Simulation summary

[HSE06@PBE] wurtzite AlN [P63mc], +3.6% uniaxial strain along [11-20]: theoretical band gap Eg = 5.1 eV [measured: unstrained AlN (2H, P63mc): band gap = 6.2 eV (direct)]
[HSE06@PBE] tetragonal ZrO2 [P42/nmc, #137], at 4 GPa: theoretical band gap Eg = 6.1 eV [measured: ZrO2 (tetragonal, P42/nmc) at ambient pressure: band gap = 5.8 eV]
[HSEsol] monoclinic Ga2ScBN4 [Cm, #8]: theoretical band gap Eg = 3.3 eV
[GGA-PBE] tetragonal TiF [P42/mmc, #131], at 10 GPa: theoretical band gap Eg = 0.0 eV
[HSE] rhombohedral Ba2BiTaO6, +2% biaxial strain in the (0001) plane: theoretical band gap Eg = 3.6 eV [measured: Ba2BiTaO6 (R-3): band gap = 3.2 eV (film, 40 nm, optical absorption)]
[PBE+D3(BJ)] hexagonal GaS [P63mc, #186]: theoretical band gap Eg = 1.5 eV [measured: GaS (β): band gap = 2.5 eV (indirect)]
[r2SCAN+rVV10] monoclinic Zr5C2N3 [C2/m, #12], +1.5% uniaxial strain along [100], other dimensions held: theoretical band gap Eg = 0.0 eV
[HSE06@PBE] hexagonal MoSSe [P-6m2, #187], -1.6% biaxial strain in the (0001) plane: theoretical band gap Eg = 1.3 eV [measured: MoSSe (P3m1): optical gap = 1.68 eV (film, 1 layer, photoluminescence)]
[GGA-PBE] SbVSe4, atomically thin sheet: theoretical band gap Eg = 0.0 eV
[GGA-PBEsol] monoclinic In4GaAlN6 [Cm, #8]: theoretical band gap Eg = 0.4 eV
[PBE0] w-BN: theoretical band gap Eg = 7.3 eV [measured: BN (hexagonal, P63/mmc): band gap = 6.0 eV]
[r²SCAN] MgZnHf2O6 [R3], -2.4% biaxial strain in the (0001) plane: theoretical band gap Eg = 5.2 eV
[GGA-PBE] orthorhombic CoSe [Cmcm, #63], +2% biaxial strain in the (001) plane, other dimensions held: theoretical band gap Eg = 0.0 eV
[r²SCAN] trigonal Al2GaNP2 [P3m1, #156], at 4.5 GPa: theoretical band gap Eg = 0.0 eV
[WC] cubic Ba3WS6 [Fm-3m, #225] (remark: doubtful: the gap is so narrow that the bands may be crossed or inverted): theoretical band gap Eg = 0.1 eV
[HSE06@PBE] trigonal In4SeS3 [P3m1, #156]: theoretical band gap Eg = 1.4 eV